Computed values

Task: estimate the rev-vdW-DF2 result for hcp Gd in P63/mmc.
Answer: bulk modulus 37 GPa
When it is measured, the bulk modulus is 37.9 GPa (α, 298 K).

Q: What does DFT-HSE06 give for CdSiP2 in I-42d, No. 122?
A: The bulk modulus is 83 GPa.
Experiment gives it a bulk modulus of 97 GPa (chalcopyrite).

Q: What does HSEsol give for Be12Ti in I4/mmm, No. 139?
A: The bulk modulus is 133 GPa.
Experiment gives it a bulk modulus of 136 GPa (ceramic, ultrasonic velocity).

Q: What does RPA give for InZr2C MAX phase in P6_3/mmc, No. 194 (single point on the r2SCAN geometry)?
A: The bulk modulus is 131 GPa.
As measured, InZr2C (P63/mmc) has a bulk modulus of 127 GPa (MAX phase).

Task: estimate the RPBE result for CaWO4 in I41/a.
Answer: bulk modulus 61 GPa
In experiments on it, the bulk modulus is 78 GPa.

Q: What does PBEsol, Reuss's bound at 300 K, on the crystal relaxed again in that give for zinc-blende InSb in F-43m?
A: The bulk modulus is 42 GPa.
Measurements on InSb (F-43m) find a bulk modulus of 46.6 GPa (300 K, from measured elastic constants).

Task: estimate the r²SCAN+rVV10 result for tetragonal NaBH4 in P4_2/nmc, No. 137.
Answer: bulk modulus 24 GPa
In experiments on it, the bulk modulus is 22.2 GPa (tetragonal).

Q: What does DFT-r2SCAN give for Al?
A: The bulk modulus is 94 GPa.
Experimentally, it has a bulk modulus of 75 GPa (pure, soft).

Task: estimate the PBEsol, Reuss's bound at 300 K, on the crystal relaxed again in that result for hexagonal ReB2.
Answer: bulk modulus 339 GPa
When ReB2 (P63/mmc) is measured, the bulk modulus is 334 GPa.

Task: estimate the r²SCAN, Reuss's bound, as under hydrostatic pressure result for monoclinic ZrO2.
Answer: bulk modulus 175 GPa
In the lab, ZrO2 (P21/c) shows a bulk modulus of 210 GPa (ZrO2 type, 7-coordinated).

Task: estimate the r²SCAN+rVV10 result for rock-salt CsH.
Answer: bulk modulus 11 GPa
In experiments on CsH (Fm-3m), the bulk modulus is 8 GPa (powder, high-pressure X-ray diffraction).

Q: What does LAK, Reuss's bound, as under hydrostatic pressure give for rhombohedral Bi in R-3m, No. 166?
A: The bulk modulus is 17 GPa.
In experiments on it, the bulk modulus is 31.3 GPa (293 K).

Task: estimate the DFT (LDA) result for eulytine (Bi4Si3O12).
Answer: bulk modulus 76 GPa

Task: estimate the rev-vdW-DF2, Reuss's bound, as under hydrostatic pressure result for calcite (CaCO3).
Answer: bulk modulus 76 GPa
When it is measured, the bulk modulus is 71 GPa (calcite).

Q: What does LAK give for cubic RbBH4 in F-43m, No. 216?
A: The bulk modulus is 17 GPa.
In experiments on RbBH4 (Fm-3m), the bulk modulus is 14.5 GPa.

Task: estimate the MS2 result for delafossite CrPdO2.
Answer: bulk modulus 192 GPa

Q: What does HSEsol give for 2H-SnS2?
A: The bulk modulus is 24 GPa.
As measured, it has a bulk modulus of 29 GPa (berndtite, single crystal, linear P-V fit to 5 GPa, static compression).

Task: estimate the DFT-PBEsol result for nickelphosphide (Ni3P).
Answer: bulk modulus 230 GPa
Experimentally, it has a bulk modulus of 195 GPa (schreibersite, 298 K, isothermal, third-order Birch-Murnaghan fit, powder and single-crystal data, synchrotron XRD compression).

Task: estimate the r²SCAN+D4 result for monoclinic WMgO4.
Answer: bulk modulus 153 GPa
Measurements on it find a bulk modulus of 160 GPa (wolframite, powder, high-pressure x-ray diffraction).

Task: estimate the SCAN, Reuss's bound, as under hydrostatic pressure result for BaV2O6·H2O in P2_12_12_1, No. 19.
Answer: bulk modulus 32 GPa

Q: What does vdW-DF3-opt2 give for bcc V?
A: The bulk modulus is 191 GPa.
Experiment gives V (Im-3m) a bulk modulus of 161.9 GPa (298 K).

Task: estimate the PBE0 result for portlandite (CaO2H2).
Answer: bulk modulus 29 GPa
In experiments on it, the bulk modulus is 31.6 GPa (single crystal, Brillouin scattering).

Task: estimate the r²SCAN0 result for SnTi2C MAX phase.
Answer: bulk modulus 158 GPa
In experiments on it, the bulk modulus is 152 GPa (211 MAX phase, hexagonal, powder, 300 K, high-pressure synchrotron XRD in DAC).

Task: estimate the vdW-DF3-opt2 result for corundum-type Ti2O3.
Answer: bulk modulus 226 GPa
As measured, Ti2O3 (R-3c) has a bulk modulus of 207.29 GPa (α-Al2O3 type, 300 K, adiabatic, Hill average of single-crystal constants, ultrasonic pulse).